Simulation summary

| Formula | Symmetry | Case | Method | Remark | Result | experimental value |
|---|---|---|---|---|---|---|
| Ti6Rh7Al16 | Fm-3m, no. 225 | Ni atom occupying a Rh lattice site (Ni_Rh) (site 1 of 2), 1 in 7 | DFT (r2SCAN) | - | substitutional energy 0.70 eV | - |
| Pt4Pd3(010) surface | Immm, no. 71 | 7.8 Å film | DFT (PBEsol) | - | specific surface energy 2.08 J/m^2 | - |
| Pd4Au5(100) surface | I4/mmm, no. 139 | 17.0 Å film | SevenNet-l3i5 (machine-learned potential) | - | specific surface energy 1.39 J/m^2 | - |
| Cr8Rh | I4/mmm, no. 139 | neutral Cr vacancy (V_Cr) (8-fold site), 27-atom cell | HSE12s | - | electronic density of states near the Fermi level (within about 0.4 eV) 0.605 states/eV per atom | - |
| CaV2O5 | P2_1/m, no. 11 | Ir atom occupying a Ca lattice site (Ir_Ca), 1 in 4 | DFT (r2SCAN) | - | substitutional energy 8.61 eV | - |
| Ba3RhC3N3(0001) surface | P6_3/m, no. 176 | 11.5 Å film | DFT (PBEsol) | - | specific surface energy 0.55 J/m^2 | - |
| Fe8Co2Si | C2/m, no. 12 | - | hybrid DFT (HSE06) | doubtful: it includes the strain energy of another functional's geometry | ΔE_f -0.11 eV/atom | - |
| Ti3Nb3Si4 | Amm2, no. 38 | Hf atom occupying a Ti lattice site (Hf_Ti) (6-fold site), 1 in 9 | DFT (r2SCAN) | - | substitutional energy 0.06 eV | - |
| LiNbO3-type MgTiO3 | R3c | - | SG4 | - | directional harmonic mean hole mass ⟨1/m_h*⟩⁻¹ 1.877 m_e | - |
| Zr3SSe5 | P31m, no. 157 | free-standing 2D crystal, 2 layers | HSE06+D3 | - | IP 6.30 eV | - |
| Ag3Au3O4 | R-3m, no. 166 | - | DFT (r2SCAN) | - | volumetric mass density 9.799 g/cc; mean distance to the closest neighbouring atom 2.024 angstrom; length of lattice vector a 6.566 angstrom; cell length c 13.32 angstrom; mean Ag–neighbor distance (2 nearest neighbors) 2.027 angstrom; mean Au–neighbor distance (2 nearest neighbors) 2.021 angstrom | - |
| Ga6P4AsSb | Pm, no. 6 | neutral P vacancy (V_P) (site 2 of 4), 24-atom cell, from the pure elements | PET-MAD-S 1.6+D3(BJ) (machine-learned potential) | - | E_form 3.49 eV | - |
| ordered Ta0.5Nb0.5Al | P4/mmm, no. 123 | - | TM | - | electronic density of states near the Fermi level (within about 0.4 eV) 0.483 states/eV per atom | - |
| LaNiO6At | P312 | neutral F interstitial, 27-atom cell, from the pure elements | r2SCAN+rVV10 | - | E_form -1.91 eV | - |
| In3SbTe2 | C2/m | Cl substituting for Te, 1 in 10 | PBEsol+D3 | - | electronic density of states near the Fermi level (within about 0.4 eV) 0.328 states/eV per atom | - |
| YMn2Si2(100) surface | I4/mmm, no. 139 | 5.8 Å film | vdW-DF-C09 | doubtful: it includes the strain energy of another functional's geometry | specific surface energy 2.59 J/m^2 | - |
| Sr2AuSb | P4/mmm | neutral Au-on-Sr antisite, 32-atom cell | AM05 | - | electronic density of states near the Fermi level (within about 0.4 eV) 0.327 states/eV per atom | - |
| CuAu-type copper indium sulfide | - | - | DFT (LDA) | - | ΔE_f -0.63 eV/atom | CuInS2 (I-42d): formation enthalpy -221.7 kJ/mol, or -0.5744 eV/atom |
| ordered Sn0.5Ge0.5Si2N4 | I-4, no. 82 | neutral Sn vacancy (V_Sn), 56-atom cell | hybrid DFT (HSE06) | - | calculated width of the largest electronic gap close to E_F 1.886 eV; calculated HOMO-LUMO energy gap ΔE_HL 1.886 eV; cell spin magnetic moment 4 μ_B | - |
| Ir4Rh4Ni | I4/mmm, no. 139 | - | PET-OMat-S (machine-learned potential) | - | atomic volume 13.9 Å^3/atom | - |
| RbNiInCl6(11-20) surface | P312, no. 149 | 9.5 Å film | DFT (r2SCAN) | - | IP 6.93 eV | - |
| Sc2Fe3Cu(10-10) surface | P6_3/mmc, no. 194 | 8.3 Å film | hybrid DFT (HSE06) | - | magnetic moment 1.14 Bohr magnetons per atom | - |
| Cu3AgZn2Si2S8 | P1, no. 1 | - | hybrid DFT (HSE06) | - | Cu2ZnSiS4–Ag2ZnSiS4 mixing energy (Pmn21 endmembers as reference) 8.539 meV per atom | - |
| CsCdZn3As3 | Pmm2, no. 25 | Hg atom occupying a Zn lattice site (Hg_Zn) (site 2 of 3), 1 in 12 | hybrid DFT (HSE06) | - | calculated width of the largest electronic gap close to E_F 0.573 eV; calculated HOMO-LUMO energy gap ΔE_HL 0.573 eV | - |
| BaPd3Ga4 | P4/mmm, no. 123 | Au atom occupying a Pd lattice site (Au_Pd) (8-fold site), 16.7% Au | BLYP | - | electronic density of states near the Fermi level (within about 0.4 eV) 0.470 states/eV per atom | - |
| ZrNbV4Ir2 | Pm, no. 6 | - | DFT (r2SCAN) | - | mean Nb–neighbor distance (14 nearest neighbors) 2.881 angstrom; mean V–neighbor distance (14 nearest neighbors) 2.870 angstrom | - |
| BeZnTe2 | Pmn21 | - | hybrid DFT (HSE06) | - | ΔE_f -0.54 eV/atom | - |
| Sc3ZnAl3Ge2 | P-62m | (10-10) surface, 17.6 Å film | v2-sregTM | - | electronic density of states near the Fermi level (within about 0.2 eV) 0.443 states/eV per atom | - |
| In4N2PAs | P3m1, no. 156 | - | optB86b-vdW | - | electronic density of states near the Fermi level (within about 0.4 eV) 0.105 states/eV per atom | - |
| LaAgCdP2 | P3m1, no. 156 | Co atom occupying an Ag lattice site (Co_Ag), 1 in 9 | DFT (r2SCAN) | - | calculated width of the largest electronic gap close to E_F 0.896 eV; calculated HOMO-LUMO energy gap ΔE_HL 0.896 eV | - |
| Ir2Ni3 | R-3m | (10-11) surface, 6.8 Å film | DFT (PBEsol) | - | work function φ 5.08 eV | - |
| La3ScNi8 | Cm, no. 8 | neutral La vacancy (V_La) (next to 1 La, 12 Ni and 3 Sc), 36-atom cell | N12 | - | electronic density of states near the Fermi level (within about 0.4 eV) 0.667 states/eV per atom | - |